Computed values

Calculations on γ-titanium aluminide (P4/mmm, #123) with r²SCAN, with independent particles yield a k (film, λ = 248 nm) of 2.01 and a film RI at 248 nm of 2.51.

With DFT-r2SCAN, we obtain for the (110) surface of SrRh2B2 (Fddd) a surface energy per unit area of 1.40 J/m².

Calculations on LiSi2N3 (Cmc2_1, #36) with DD-RSH-CAM yield a calculated band-gap energy of 7.65 eV. Experimentally, LiSi2N3 (Cmc21) has an optical gap of 6.4 eV (the energy of exciton creation, at an unstated temperature, by diffuse reflectance).

Calculations on Sb2OSe2 (C2/m, #12) with r²SCAN+rVV10 yield a phononic thermal conductivity κ_ph parallel to the crystallographic a axis at room temperature from the BTE at the r2SCAN level of 0.82 W/mK, a b-axis lattice thermal conductivity at room temperature from the Boltzmann transport equation with r2SCAN of 4.48 W/mK, a lattice thermal conductivity along the c axis at room temperature (BTE, r2SCAN) of 1.11 W/mK, a mean free path above which phonons carry half of the heat at room temperature (Boltzmann transport, r²SCAN) of 12.8 nm, an average lattice thermal conductivity κ_L at room temperature without isotope scattering (Boltzmann transport equation, r2SCAN) of 2.13 W/mK and a four-phonon scattering fraction for heat-carrying modes at room temperature from the Boltzmann transport equation with r2SCAN of 12.0 %.

Calculations on the (021) surface of Li5Ga6 (Cmmm) with DFT-r2SCAN yield a surface energy per unit area of 0.58 J/m².

With DFT-HSE06, we obtain for CeHf3O8 (P-1, #2) a V/N of 12.2 Å³ per atom.

Calculations on zinc aluminate spinel with DFT-r2SCAN yield a static dielectric constant ε_0 of 8.6. Experiment gives it a static permittivity of 8.5 (spinel, ceramic, at microwave frequency).

Calculations on CsAu3Pb4 (Cmcm, #63) with DFT-r2SCAN yield a ΔE_f of -0.15 eV per atom.

Calculations on ScZrSn (P4/nmm, #129) with DFT-r2SCAN yield a ΔE_f of -0.62 eV per atom.

Calculations on ferric titanate (Cmc2_1, #36) with DFT-r2SCAN yield a ΔE_f of -2.29 eV per atom. Experiment gives Fe2TiO5 (pseudobrookite, Cmcm) a formation enthalpy of -1753.5 kJ/mol (298 K).

With DFT-HSE06, we obtain for MgHgSi2P4 (I-4) a calculated direct band gap of 2.19 eV.

With r²SCAN+U, we obtain for Cu3Mg(OH)6Cl2 (P-3m1) a V/N of 10.8 Å³ per atom. When it is measured, the volume is 10.88 Å³/atom (293 K, diffraction).

With DFT-PBEsol, we obtain for hexagonal gadolinium indate (temperature: 400) (remark: without scattering by spins) a lattice thermal conductivity along the most conductive direction at 400 K from the Boltzmann transport equation with PBEsol of 9.00 W/mK, a PBEsol-BTE mean phonon thermal conductivity at 400 K neglecting phonon-isotope scattering of 8.44 W/mK, an a-axis lattice thermal conductivity at 400 K (BTE, PBEsol) of 7.97 W/mK, a b-axis lattice thermal conductivity κ_lat at 400 K (PBEsol, phonon BTE) of 7.97 W/mK and a phonon contribution to the thermal conductivity along c at 400 K (Peierls–Boltzmann equation, GGA-PBEsol) of 9.00 W/mK.

Calculations on a (001)-oriented surface of TiW4 (C2/m, #12) with DFT-r2SCAN yield a surface energy per unit area of 3.41 J/m².

With HSE06+D3, we obtain for SbAsTe3 (R3m, #160) a calculated direct band gap of 0.25 eV, a crystallographic density D_x of 6.89 g/cm³ and a formation energy with respect to competing phases of 12 meV per atom.

With DFT-r2SCAN, we obtain for Co8H (P-3m1, #164) a net magnetization of 1.56 μB per atom.

Calculations on hafnium tungstate (C2/c, #15) with DFT-r2SCAN yield a shear modulus of elasticity of 47 GPa and a Young's modulus of elasticity of 123 GPa.

With Boltzmann equation in r²SCAN, with Zn's mass set to 112.4, we obtain for zinc aluminum selenide (I-4, #82) (temperature: 300, grain: 20, mass of: Zn, mass: 112.4) an average lattice thermal conductivity at room temperature (BTE, r2SCAN) with the atomic mass of one element changed of 7.60 W/mK, a largest eigenvalue of κ_lat (r2SCAN, phonon BTE, T = 300 K, one element's mass altered) of 8.21 W/mK, a lowest directional κ_L at room temperature (r2SCAN, phonon BTE, mass of one element altered) of 7.30 W/mK, a κ_L,max/κ_L,min at room temperature (r²SCAN, BTE, mass of one element modified) of 1.12, a direction-averaged κ_L at room temperature without isotope scattering (r2SCAN phonon BTE, modified atomic mass for one element) of 7.92 W/mK and a mean relative phonon linewidth at room temperature (BTE, r2SCAN, one element's mass changed) of 0.80 %.

With HSE06, intrinsic part, bands filled at 300 K, we obtain for HgBiSb (R3m) a HSE06 SHC of 243 ħ/e S/cm and a SHC for spin along the spin-current direction (HSE06) of 147 ħ/e S/cm.

Calculations on VIrBe4 (F-43m, #216) with DFT-PBEsol yield a ΔE_f of -0.48 eV per atom.

Calculations on Pr4O4(PO4)Cl (Pmn2_1, #31) with DFT-HSE06 (remark: 4f levels left out) yield a calculated band-gap energy of 6.09 eV.

With DFT-r2SCAN, we obtain for Nb13In3 (Fm-3, #202) a V/N of 18.6 Å³ per atom.

Calculations on Li2IrIn (F-43m, #216) with r²SCAN, from the optical spectrum yield a Drude plasma energy ħω_p of 6.14 eV.

Calculations on karrooite (magnesium dititanate) with DFT-HSE06 yield a highest zone-centre vibrational wavenumber from HSE06, excluding the LO shift of 801 1/cm, an absolute Raman efficiency of the dominant line above 50 cm⁻¹ at the HSE06 level of 435.2 10⁻⁹ per cm and steradian, a total Raman scattering efficiency above 50 cm⁻¹ (HSE06, LO modes excluded) of 1968.7 10⁻⁹ per cm and steradian and an area of the most intense Raman band as a percentage of the total spectral area (HSE06) of 22 %. Measurements on it find a highest zone-centre phonon of 784 cm⁻¹ (at room temperature, by Raman spectroscopy, on a powder).

With r²SCAN+rVV10, we obtain for Ga2SbSe4 (P4/nnc, #126) a maximum directional lattice thermal conductivity at room temperature from the Boltzmann transport equation with r2SCAN of 3.87 W/mK.

With DFT (LDA), we obtain for a (150)-oriented surface of Sr2SnBi2 (Cmc2_1, #36) a surface energy per unit area of 0.48 J/m².

Calculations on Zr2GeTe (P6_3/mmc, #194) with DFT-r2SCAN yield a ⟨ε_2^inter⟩ (λ = 800–2500 nm) of 31.9, a mean absorption cross section per unit volume of a small sphere in water at wavelengths from 700 to 1350 nm of 8.2 μm² per μm³ and a mean absorption cross section per unit volume of a small sphere in water at wavelengths from 400 to 700 nm of 14.0 μm² per μm³.

Calculations on Hg4TeSe2S (I-42m, #121) with DFT-r2SCAN yield a V/N of 30.2 Å³ per atom.

With r²SCAN+D4, we obtain for tetradymite Bi2Te2S a maximum directional lattice thermal conductivity at room temperature from the Boltzmann transport equation with r2SCAN of 2.57 W/mK.

With Pollmann-Büttner model on r²SCAN+rVV10, with the ions' screening, we obtain for Tl3NbSe4 (I-43m, #217) a direct-exciton E_B with ionic screening included of 0.0546 eV and a direct-exciton radius r_exc including lattice polarization of 9.6 Å.

With r²SCAN+U, we obtain for the (20-1) surface of Zn3Ni4Sb2O12 (C2/c) a surface energy per unit area of 1.41 J/m².

Calculations on ZrGa (I4_1/amd, #141) with DFT-r2SCAN yield a crystallographic density D_x of 6.95 g/cm³, a formation energy with respect to competing phases of -53 meV per atom, an atomisation energy per atom of 4.98 eV per atom and a N(E_F) of 0.47 per eV per atom.